Calculated properties

pyrochlore Lu2Sn2O7 by HSE06 -> mean atomic volume 12.4 Å^3/atom
Zn2HfO4 (C2/m, No. 12) by r²SCAN -> mean atomic volume 12.7 Å^3/atom
VCr2C2 (Cmcm, No. 63) by r2SCAN+rVV10 -> mean atomic volume 9.5 Å^3/atom; vs experimental value: volume 9.27 Å³/atom (diffraction)
Er2Mg3In3 (Pmmm, No. 47) by r2SCAN+rVV10 -> mean atomic volume 23.3 Å^3/atom
SnGeS4 (I-4, No. 82) by r²SCAN -> mean atomic volume 26.5 Å^3/atom
ZnCo3Fe8O16 (P-4m2) by r2SCAN+U -> mean atomic volume 10.8 Å^3/atom
rock-salt PbSe by r2SCAN+rVV10 -> mean atomic volume 29.0 Å^3/atom; vs experimental value: volume 28.71 Å³/atom (diffraction)
Mg2HgZnS4 (I-42m) by r²SCAN -> mean atomic volume 22.6 Å^3/atom